With PBEsol, we obtain for Ba3NF3 (P21/m) a volume of 22 Å³/atom. Calculations on La2 O6 Pb1 Ti1 (P2₁/c) with HSE06 yield a volume of 15 Å³/atom. Calculations on Ca3 Ge1 O1 (Imma) with r2SCAN yield a volume of 21 Å³/atom. When Ca3 Ge1 O1 (Pm-3m) is measured, the volume is 21.14 Å³/atom (diffraction). Calculations on Cs2 Cu2 Se1 Te1 (Pm) with HSE06 yield a volume of 41 Å³/atom. With HSE06, we obtain for Be2 Cd3 Te6 Zn1 (P1) a volume of 29 Å³/atom. Calculations on I7 In1 Pb1 Sn1 (Cm) with rev-vdW-DF2 yield a volume of 40 Å³/atom. Calculations on CH₂N₄ (P1) (under 6 GPa pressure) with rVV10 yield a volume of 8 Å³/atom. With r2SCAN, we obtain for MgCd3Se4 (Cm) a volume of 28 Å³/atom. With HSE06, we obtain for Bi2 Ru3 Ti2 (R3m) a volume of 17 Å³/atom. Calculations on Co1 Fe2 Ge1 (P4/mmm) ((100) biaxial strain, ε = +0.5%) with HISS yield a volume of 13 Å³/atom. Calculations on TiTaC (R3m) with r2SCAN yield a volume of 14 Å³/atom. Calculations on Ga1 Li1 S1 Se1 (I2₁2₁2₁) with HSE06 yield a volume of 22 Å³/atom. With HSE06, we obtain for C1 Si3 (Cm) a volume of 14 Å³/atom. Calculations on LiPd2In (Fm-3m) with HISS yield a volume of 16 Å³/atom. With PBEsol, we obtain for L12 TiPd₃ (Pm-3m) ((001) biaxial strain, ε = -2%) a volume of 14 Å³/atom. In experiments on unstrained TiPd3 (Pm-3m), the volume is 13.94 Å³/atom (diffraction). With HSE06, we obtain for Ga4 La2 Lu3 Zr1 (C222) a volume of 26 Å³/atom. Calculations on H1 La1 Se2 (P2₁/m) with r2SCAN+D3(BJ) yield a volume of 25 Å³/atom. Calculations on Pb3 Se2 Sn1 Te2 (Fmm2) with LDA yield a volume of 30 Å³/atom. With HSE06, we obtain for Cu1 Ir1 W2 (Fmmm) a volume of 14 Å³/atom. Calculations on Mg1 Se2 (C2/m) with PBEsol yield a volume of 24 Å³/atom. With LDA, we obtain for Al1 As1 Ga4 Sb4 (Imm2) a volume of 27 Å³/atom. Calculations on Cd1 S1 Se1 Zn1 (Cm) with Stillinger-Weber (force field) yield a volume of 24 Å³/atom. Calculations on Fe1 Mn4 Ni3 (Fmm2) with MACE-MPA-0 (machine-learned potential) yield a volume of 11 Å³/atom. With rev-vdW-DF2, we obtain for YScAlN3 (P3m1) a volume of 11 Å³/atom. Calculations on Al1 Ni2 (I4/mmm) with PBEsol yield a volume of 11 Å³/atom. Calculations on Hg1 S4 Te2 Zn5 (R3) with PET-MAD-S 1.6+D3(BJ) (machine-learned potential) yield a volume of 23 Å³/atom. With TM, we obtain for Al2 Ba1 Sn2 (I4/mmm) a volume of 27 Å³/atom. Calculations on Br1 S2 Sb2 Sc1 Se2 (C2/m) (-2% [010] uniaxial strain) with rVV10 yield a volume of 26 Å³/atom. With HSEsol, we obtain for SrLaO4 (Cm) (+2.25% biaxial strain in the (100) plane) a volume of 16 Å³/atom. With PET-OMat-S (machine-learned potential), we obtain for Ca2 O1 Te1 (P4/nmm) a volume of 23 Å³/atom. With rigid-ion Morse (force field), we obtain for K2NiF4-type Ca₂SiO₄ ((100) biaxial strain, ε = +1%) a volume of 11 Å³/atom. Experiment gives unstrained Ca2SiO4 (P21/c) a volume of 12.33 Å³/atom (diffraction). With PET-OMat-S (machine-learned potential), we obtain for Al1 As1 Ga1 N1 (P-4m2) a volume of 17 Å³/atom.